Task: estimate the PBEsol result for LiBSiSe4 in I-4.
Answer: volume 21 Å³ per atom

Q: What does SevenNet-l3i5 (machine-learned potential) give for GeSi5C6 in P3m1?
A: The volume is 11 Å³ per atom.

Q: What does PBEsol give for ordered Sn0.5Si0.5O2 in F-43m?
A: The volume is 22 Å³ per atom.

In experiments on PdMg (Pm-3m), the volume is 15.78 Å³/atom (diffraction).
Q: What does PBEsol give for CsCl-type PdMg in Pm-3m?
A: The volume is 16 Å³ per atom.

Q: What does PET-MAD-S 1.6 (machine-learned potential) give for ordered Si1.5Ge0.5C in Cm ((001) plane strained biaxially by -0.75%)?
A: The volume is 13 Å³ per atom.

Task: estimate the PBE result for Ba2Cr2Ir4Ge3 in Cmcm.
Answer: volume 21 Å³ per atom

Q: What does PBEsol give for Co2Mo in Fd-3m (uniaxial strain ∥ [001]: -0.75%)?
A: The volume is 12 Å³ per atom.

Task: estimate the PBEsol result for SnGeInSb3Te8 in Pm.
Answer: volume 30 Å³ per atom

Q: What does r2SCAN give for BaSrZr2O6 in Amm2 (-1.2% uniaxial strain along [001]) (remark: doubtful)?
A: The volume is 14 Å³ per atom.

Task: estimate the PBEsol result for Zr2PbBaO6 in Pmm2 (uniaxial strain ∥ [001]: +0.5%).
Answer: volume 15 Å³ per atom

Q: What does optB88-vdW give for Ti2ZrN3 in Immm?
A: The volume is 11 Å³ per atom.

Measurements on NbNaO3 (R3c) find a volume of 11.93 Å³/atom (84 K, diffraction).
Task: estimate the r2SCAN result for rhombohedral NbNaO3 in R3c.
Answer: volume 12 Å³ per atom

When PtIn2 (Fm-3m) is measured, the volume is 21.48 Å³/atom (diffraction).
Task: estimate the PET-MAD-S 1.6 (machine-learned potential) result for PtIn2 in Fm-3m.
Answer: volume 22 Å³ per atom

Q: What does SevenNet-0 (machine-learned potential) give for Hf2PbBaO6 in P4/mmm?
A: The volume is 15 Å³ per atom.

In experiments on Ag (P63/mmc), the volume is 17.81 Å³/atom (diffraction).
Q: What does rSCAN give for hcp Ag in P63/mmc?
A: The volume is 17 Å³ per atom.

Task: estimate the PBE result for CSi2 in P3m1.
Answer: volume 13 Å³ per atom